Task: estimate the r2SCAN result for Re3BeAlSi4 (I4mm).
Answer: volume 12.7 Å³/atom

Q: What does r2SCAN+rVV10 give for Ca3Mg2P8 (C2/m)?
A: The volume is 20.3 Å³/atom.

Task: estimate the r2SCAN result for La2MgTl (Fm-3m).
Answer: volume 31.4 Å³/atom

Q: What does r2SCAN+rVV10 give for LiLaI2 (P-6m2)?
A: The volume is 29.3 Å³/atom.

Q: What does r2SCAN give for RhNb3Se6 (P6_322)?
A: The volume is 19.9 Å³/atom.

Task: estimate the r2SCAN result for Cd3BeTe4 (P-43m).
Answer: volume 31.7 Å³/atom

Task: estimate the HSE06 result for BiHg2BeF7 (Pc).
Answer: volume 22.2 Å³/atom

Task: estimate the r2SCAN+rVV10 result for Sr3In2As4 (C2/c).
Answer: volume 28.9 Å³/atom

Task: estimate the r2SCAN result for TiCrH3 (R3m).
Answer: volume 8.1 Å³/atom

Q: What does r2SCAN give for CaMg2As2 (P-3m1)?
A: The volume is 23.3 Å³/atom.
When it is measured, the volume is 23.26 Å³/atom (diffraction).

Q: What does r2SCAN+rVV10 give for Rb2CdSiTe4 (I-42m)?
A: The volume is 34.6 Å³/atom.

Q: What does r2SCAN+rVV10 give for K3Be2F7 (C2)?
A: The volume is 14.4 Å³/atom.

Task: estimate the r2SCAN result for Ta7Bi (Pm-3).
Answer: volume 18.8 Å³/atom

Q: What does r2SCAN+rVV10 give for KAcS2 (P6_3/mmc)?
A: The volume is 30.9 Å³/atom.

Q: What does r2SCAN give for CsLa3Te4 (R-3m)?
A: The volume is 38.8 Å³/atom.

Q: What does r2SCAN+rVV10 give for KCuTe2 (I4/mmm)?
A: The volume is 28.7 Å³/atom.

Q: What does r2SCAN give for o-zirconium ruthenium phosphide?
A: The volume is 15.3 Å³/atom.

Task: estimate the r2SCAN result for Cu2W2O6Se (Fd-3m).
Answer: volume 12.8 Å³/atom

Q: What does r2SCAN give for ZrNbGe2 (Cmcm)?
A: The volume is 18.7 Å³/atom.

Task: estimate the r2SCAN result for WOBr3 (tungsten(V) oxytribromide) (C2/m) (nonmagnetic calculation).
Answer: volume 27.0 Å³/atom

Q: What does r2SCAN give for Ba7Mg26P7 (P4/mmm)?
A: The volume is 26.9 Å³/atom.

Q: What does r2SCAN give for K2AuH3 (C2/c)?
A: The volume is 19.9 Å³/atom.

Task: estimate the r2SCAN+rVV10 result for PdSCl2 (P-1).
Answer: volume 22.2 Å³/atom

Q: What does r2SCAN give for YAgAl2 (R-3m)?
A: The volume is 19.5 Å³/atom.

Task: estimate the r2SCAN+rVV10 result for Th2COCl2 (P-4m2).
Answer: volume 19.6 Å³/atom

Task: estimate the r2SCAN result for KCd2SnBi (Cmcm) (nonmagnetic calculation).
Answer: volume 31.5 Å³/atom

Q: What does rev-vdW-DF2 give for Bi8Te3 (R-3m)?
A: The volume is 35.3 Å³/atom.

Q: What does r2SCAN+rVV10 give for Lu2H5 (R-3m)?
A: The volume is 8.7 Å³/atom.

Q: What does r2SCAN+rVV10 give for NiIr7 (P-6m2)?
A: The volume is 13.7 Å³/atom.

Task: estimate the r2SCAN result for ordered Mg0.4Zn0.6Pd (Cmmm).
Answer: volume 14.5 Å³/atom

Task: estimate the optB86b-vdW result for TlSiP (P-3m1).
Answer: volume 22.5 Å³/atom

Task: estimate the optB86b-vdW result for NH3F8 (R3m).
Answer: volume 12.3 Å³/atom